{"formula": "NbN (niobium mononitride)", "sg": "I4₁md, tetragonal", "case": "+2.4% biaxial strain in the (001) plane", "xc": "DFT-r2SCAN", "length of lattice vector a [angstrom]": 2.974, "lattice parameter c [angstrom]": 10.20, "ρ [g/cc]": 7.872, "mean nearest-neighbor separation [angstrom]": 2.262, "shortest Nb nearest-neighbour distance [angstrom]": 2.262, "maximum distance from Nb to its first-shell neighbors [angstrom]": 2.272, "experimental value": "unstrained NbN (hexagonal): density = 8.4 g/cm³"}
{"formula": "Bi1 S1 Te1 Tl1", "sg": "R3m, rhombohedral", "xc": "PET-OMAD-S (machine-learned potential)", "formation energy from the elements [eV/atom]": -0.34}
{"formula": "Cr10 Cu1 Mn1", "sg": "C2/m, monoclinic", "xc": "DFT-PBEsol", "remark": "doubtful: the cells may be in different spin or electronic states, so their differences needn't come from the stated change", "highest Γ-point phonon frequency of the simulation cell [cm⁻¹]": 367.8}
{"formula": "As1 Au2 Cs3 P1 Rb1", "sg": "Pm, monoclinic", "xc": "DFT-r2SCAN", "formation energy from the elements [eV/atom]": -0.60}
{"formula": "Au1 La1 S2", "sg": "C2/m, monoclinic", "xc": "DFT-r2SCAN", "remark": "doubtful", "hole conductivity effective mass (directional harmonic mean) [m_0]": 1.033}
{"formula": "chalcopyrite cadmium tin arsenide", "xc": "DFT (LDA)", "remark": "doubtful: differences from other cells or methods may come from unequal k-meshes, smearings or other settings; without LO-TO splitting", "highest Γ-point phonon frequency [cm⁻¹]": 227}
{"formula": "Mo2 W1", "sg": "P-1, triclinic", "xc": "AM05", "D(E) averaged from about 0.2 eV below to about 0.2 eV above EF [states/eV per atom]": 0.572}
{"formula": "B1 Ir1 Ni2 Zn1", "sg": "P4/mmm, tetragonal", "xc": "DFT-HSE06", "remark": "without LO-TO splitting", "highest Γ-point phonon frequency [cm⁻¹]": 730}
{"formula": "Al1 C4 Hf1 Ti2", "sg": "Pmmm, orthorhombic", "case": "on the lattice of HfZr2AlC4", "xc": "DFT-HSE06", "D(E) averaged from about 0.2 eV below to about 0.2 eV above EF [states/eV per atom]": 0.304}
{"formula": "La1 O2", "sg": "Amm2, orthorhombic", "xc": "vdW-DF-cx", "theoretical energy gap [eV]": 2.44}
{"formula": "Cl1 O3 Tl1", "sg": "R3m, rhombohedral", "xc": "DFT-PBEsol", "remark": "without LO-TO splitting", "highest Γ-point phonon frequency [cm⁻¹]": 887}
{"formula": "Nb5 Ru2 Ta1", "sg": "I4/mmm, tetragonal", "xc": "MS-PBEl", "theoretical energy gap [eV]": 0.00}
{"formula": "1T-titanium ditelluride", "sg": "P-3m1, trigonal", "case": "+1% uniaxial strain along [1-100]", "xc": "r²SCAN+D3(BJ)", "lowest Γ-point phonon frequency excluding acoustic modes (imaginary reported as negative) [cm⁻¹]": 103.7}
{"formula": "Pb3 S4 Sn1", "sg": "R-3m, rhombohedral", "case": "at 6 GPa", "xc": "PBEsol0+SOC", "remark": "doubtful: the k-mesh, or the interpolation on it, may be too coarse", "theoretical energy gap [eV]": 0.84}
{"formula": "Al2PSb", "sg": "R3m", "case": "at 1 GPa", "xc": "DFT-PBEsol", "lowest Γ-point phonon frequency excluding acoustic modes (imaginary reported as negative) [cm⁻¹]": 67.11, "average lattice thermal conductivity at room temperature [W/m-K]": 29.63, "in-plane (⊥ c) lattice thermal conductivity at room temperature [W/m-K]": 32.42, "c-axis lattice thermal conductivity at room temperature [W/m-K]": 24.05, "average κL at room temperature (isotopically pure) [W/m-K]": 30.14}
{"formula": "Cu2 Pd1 Sn4", "sg": "R-3m, rhombohedral", "xc": "SevenNet-0 (machine-learned potential)", "Voigt–Reuss–Hill shear modulus [GPa]": 13.66, "VRH-averaged elastic modulus E [GPa]": 38.53, "C11 [GPa]": 90.75, "C12 [GPa]": 67.74, "C13 [GPa]": 63.84, "C33 [GPa]": 75.40}
{"formula": "Mg1 Pb3 S6 Sn2", "sg": "P3m1, trigonal", "xc": "DFT-PBEsol", "lowest Γ-point phonon frequency excluding acoustic modes (imaginary reported as negative) [cm⁻¹]": 31.72}
{"formula": "Ga1 In6 N8 Sc1", "sg": "P3m1, trigonal", "xc": "DFT-r2SCAN", "me* [m_0]": 0.09}
{"formula": "Cu2 In4 P1 Sb1 Te4", "sg": "C222, orthorhombic", "xc": "DFT-r2SCAN", "remark": "without LO-TO splitting", "highest Γ-point phonon frequency [cm⁻¹]": 295}
{"formula": "Ge1 Sb1 V1", "sg": "I4mm, tetragonal", "case": "on the lattice of VGeAs", "xc": "PET-OMAD-S (machine-learned potential)", "lowest Γ-point phonon frequency excluding acoustic modes (imaginary reported as negative) [cm⁻¹]": 203.1}
{"formula": "Cu1 Lu1 O2", "sg": "P6₃/mmc, hexagonal", "xc": "r²SCAN+D3(BJ)-ATM", "lowest Γ-point phonon frequency excluding acoustic modes (imaginary reported as negative) [cm⁻¹]": 28.29, "average ε∞": 4.814, "isotropically averaged refractive index n(λ → ∞)": 2.194, "birefringence (ne − no)": -0.178}
{"formula": "Sc6Al2CO", "sg": "Fm-3m", "xc": "DFT-PBEsol", "remark": "without LO-TO splitting", "highest Γ-point phonon frequency [cm⁻¹]": 568}
{"formula": "SnGe", "sg": "C2/m", "xc": "DFT-HSE06", "D(E) averaged from about 0.2 eV below to about 0.2 eV above EF [states/eV per atom]": 0.378, "avg. Fermi velocity vF [10⁵ m/s]": 10.41}
{"formula": "Hg2 Mg1 Te3", "sg": "I-4m2, tetragonal", "case": "on the lattice of CdHg2Te3", "xc": "DFT-HSE06", "theoretical energy gap [eV]": 0.82}
{"formula": "P1 Pb1 Ti2 Zr2", "sg": "I4mm, tetragonal", "xc": "DFT-r2SCAN", "D(E) averaged from about 0.2 eV below to about 0.2 eV above EF [states/eV per atom]": 0.757}
{"formula": "As1 Nb1 Ru1", "sg": "F-43m, cubic", "xc": "DFT-r2SCAN", "formation energy from the elements [eV/atom]": -0.61}
{"formula": "Ag1 La1 Mg5", "sg": "P4/mmm, tetragonal", "xc": "DFT-PBEsol", "formation energy from the elements [eV/atom]": -0.07}
{"formula": "N1 P3 Sc4", "sg": "Pm-3m, cubic", "xc": "DFT-HSE06", "formation energy from the elements [eV/atom]": -1.51}
{"formula": "beta-beryllia", "case": "-2% biaxial strain in the (110) plane", "xc": "Tersoff (force field)", "volume [Å^3/atom]": 7.8, "experimental value": "unstrained BeO (P42/mnm): volume = 6.97 Å³/atom (diffraction)"}
{"formula": "Mo₂O₃ (molybdenum sesquioxide)", "sg": "R-3c, rhombohedral", "xc": "DFT-PBEsol", "theoretical energy gap [eV]": 0.00}
{"formula": "InSe (indium monoselenide)", "sg": "I4/mcm, tetragonal", "xc": "DFT-r2SCAN", "volume [Å^3/atom]": 28.3}
{"formula": "Ga2AlP3", "sg": "I-4m2", "case": "-0.75% biaxial strain in the (001) plane", "xc": "TM", "strain energy [meV/atom]": 1.007, "average in-plane stress (tensile positive) [GPa]": -0.883}